Computed values

## LaZn3As3 [Pnma], (112) surface
r2SCAN+rVV10 results
surface energy γ: 0.82 J/m2

## α-NaMnO2 [C2/m]
DFT (r2SCAN) results
theoretical minimum direct band gap: 1.92 eV

## NaCe(SO4)2·H2O [P3_2]
r2SCAN+U results
K0: 53 GPa

## CsNiInF6 [Imma]
r2SCAN+U results
maximum altermagnetic splitting ΔE_max: 0.15 eV
mean altermagnetic spin-splitting energy ⟨ΔE⟩: 0.012 eV
E(lowest non-altermagnetic order) − E(lowest altermagnetic order): 0.4 meV per magnetic atom

## Ba2IrN2 [I4/mmm]
DFT (r2SCAN) results
net magnetic moment μ: 0.13 μ_B/atom

## (0001) ScInTe3 surface [R3m]
r2SCAN+rVV10 results
remark: may be polar
surface energy γ: 0.23 J/m2

## Nd3Ni2Al5 [P4/mbm]
DFT (r2SCAN) results
K0: 80 GPa

## Bi2SeS2 [Pnma]
r2SCAN+rVV10 results
K0: 36 GPa

## Ba3WN3 [P63/m]
DFT (r2SCAN) results
net magnetic moment μ: 0.00 μ_B/atom

## (001) stannite CuZn2InS4 surface
DFT (r2SCAN) results
surface energy γ: 0.74 J/m2

## Rb2HgSnTe4 [I-42m]
DFT (r2SCAN) results
high-frequency dielectric constant ε∞ (r2SCAN): 7.05

## YCoSn [Pnma]
DFT (r2SCAN) results
shear modulus G: 51 GPa
elastic modulus: 125 GPa

## MgF2 [Pa-3]
DFT (r2SCAN) results
cell volume per atom: 10.0 Å³/atom
experiment: MgF2 (P42/mnm): volume = 10.88 Å³/atom (diffraction)

## (100) zinc fluorozirconate surface [Fm-3m]
DFT (r2SCAN) results
remark: may be polar
surface energy γ: 1.76 J/m2

## dichromium carbide [Pbcn], ISPIN = 1
DFT (r2SCAN) results
cell volume per atom: 9.7 Å³/atom

## BaSm2NiO5 [Immm]
r2SCAN+U results
cell volume per atom: 14.4 Å³/atom
experiment: volume = 14.36 Å³/atom (diffraction)

## Fe2Zn3 [I4/mmm]
DFT (r2SCAN) results
K0: 124 GPa

## Ti2CS [P6_3/mmc]
DFT (r2SCAN) results
pressure coefficient of the highest zone-center phonon frequency: 4.79 cm⁻¹ per GPa
Gruneisen parameter of the highest-frequency Gamma-point phonon: 1.49
pressure coefficient of the highest-frequency Raman mode: 2.84 cm⁻¹ per GPa
min. mode Gruneisen parameter at Γ (wavenumbers over 50 cm⁻¹): 1.03
bulk modulus under hydrostatic pressure: 188 GPa
maximum phonon frequency ω_max at the Gamma point (no NAC): 606 1/cm

## Zr3Ni4Sb4 [I-42m]
DFT (r2SCAN) results
K0: 117 GPa

## NbV3O8 [Cmmm]
hybrid DFT (HSE06) results
E_form: -2.67 eV atom⁻¹

## mercuric tellurite [P-1]
DFT (r2SCAN) results
cell volume per atom: 15.9 Å³/atom

## CuCdP [F-43m]
DFT (r2SCAN) results
relative energy of the ZrBeSi-type structure: -64 meV per atom

## V3MoO6 [R-3]
r2SCAN+U results
density: 5.39 g/cm^3
energy above the lowest-energy combination of other phases: 8 meV per atom

## ZrTiSi2 [Pmc21]
DFT (r2SCAN) results
density: 4.97 g/cm^3
energy above the lowest-energy combination of other phases: 43 meV per atom
E_coh per atom: 5.77 eV atom⁻¹
density of states at the Fermi level: 0.25 per eV per atom